Calculated properties

r²SCAN run on Cs2AgAs [Cmcm], +3% biaxial strain in the (001) plane finished: static relative permittivity = 12.0
r²SCAN run on AuAg [R-3m] finished: transverse elastic wave velocity in the polycrystal = 1.361 km s⁻¹, Debye temperature from elastic constants = 177.0 K
r²SCAN+D3(BJ)-ATM run on RbB2NbO6 [R-3] finished: static relative permittivity = 11.3
HSE06 run on chalcopyrite zinc tin diphosphide [I-42d], uniaxial [001] strain of +1.6% (remark: without LO-TO splitting) finished: top zone-centre optical mode = 358 cm^-1
LDA run on MgTiZn2 [Fm-3m] finished: V/N = 14.9 Å³ per atom
GW (G₀W₀@PBEsol) run on γ-indium(II) selenide [R3m], pressure: 4.5 GPa finished: calculated minimum direct band gap = 1.209 eV; vs experiment: InSe (rhombohedral, R3m) at ambient pressure: smallest direct gap = 1.35 eV
MACE-MPA-0 (machine-learned potential) run on Mg3LaAl8 [P3m1] finished: elastic stiffness constant C44 = 23.22 GPa, Poisson's ratio (Voigt–Reuss–Hill average) = 0.338, isotropic aggregate VP = 5.622 km s⁻¹, transverse elastic wave velocity in the polycrystal = 2.784 km s⁻¹, Debye temperature from elastic constants = 344.2 K
PET-OMAD-S (machine-learned potential) run on In2GaSb2As [P3m1] finished: heat of formation = -0.12 eV/atom
MACE-MPA-0+D3(BJ) (machine-learned potential) run on Hf2ZrSSe5 [Cm], +2% biaxial strain in the (001) plane finished: V/N = 24.4 Å³ per atom
r²SCAN run on CaGa4P4S [R3m] finished: mass density = 3.583 g cm⁻³, mean NN distance = 2.392 Å, a = 3.908 Å, cell parameter along the c axis = 49.93 Å, average distance from the Ca site to its 4 nearest neighbors = 2.675 Å
HSE06 run on BaPtSn [P-6m2] finished: calculated bandgap energy = 0.00 eV
rVV10 run on InO (indium(II) oxide) [I4/mmm] finished: V/N = 19.1 Å³ per atom
GGA-PBEsol run on Mg2Y2LuIn [P-3m1], biaxially strained by -1.5% in the (0001) plane finished: lowest Γ-point phonon frequency excluding acoustic modes (imaginary reported as negative) = 78.10 cm^-1
GGA-PBEsol run on Li4BaSb2 [R-3m] (remark: doubtful) finished: ⟨ε∞⟩ = 10.02, directionally averaged long-wavelength refractive index = 3.166
GGA-PBEsol run on MgGa2HfO6 [R3], +2.4% uniaxial strain along [11-20] finished: static relative permittivity = 16.5
optPBE-vdW run on PdGeSe4 [P2/m] finished: heat of formation = -0.21 eV/atom
rev-vdW-DF2 run on NbRuGe [P-6m2] finished: Debye temperature from elastic constants = 395.1 K
GGA-PBEsol run on Pt7Te [Fm-3m] finished: lowest Γ-point phonon frequency excluding acoustic modes (imaginary reported as negative) = 27.07 cm^-1, λe-ph = 1.185, electronic mean free path ℓ at 300 K = 1.509 nm
GGA-PBEsol run on Ga2SiS [I-42d] (remark: without LO-TO splitting) finished: top zone-centre optical mode = 407 cm^-1
r²SCAN run on bcc wolfram, uniaxial [110] strain of +1.5% finished: density of electronic states g(E) within roughly 0.2 eV on either side of the Fermi level = 0.401 states/eV per atom, average vF = 8.476 10⁵ m/s, isotropically averaged Drude plasma energy = 7.442 eV, bulk resistivity × MFP, directional mean = 8.950 10⁻¹⁶ Ω m², strain energy = 3.785 meV atom⁻¹, axial stress under uniaxial loading (tensile positive) = 5.246 GPa; vs experiment: W (Im-3m): product of resistivity and mean free path = 10.1 10⁻¹⁶ Ω m² (film, by Fuchs' model, Fuchs-Sondheimer fit of resistivity against thickness); unstrained W (Im-3m): plasma energy = 6.2 eV (295 K, Drude fit)
HSE06 run on LaMnNbO6 [P312] finished: mass density = 5.420 g cm⁻³, mean NN distance = 1.963 Å, a = 5.109 Å, cell parameter along the c axis = 5.189 Å, average distance from the Nb site to its 6 nearest neighbors = 1.972 Å
r²SCAN run on HfZr2O6 [P-31m] finished: harmonic mean of the directional hole effective masses = 1.096 m0
HSE06 run on ScTiCu2 [Pmma] finished: calculated bandgap energy = 0.00 eV
SOGGA run on NiCuAl [Imma] finished: V/N = 12.3 Å³ per atom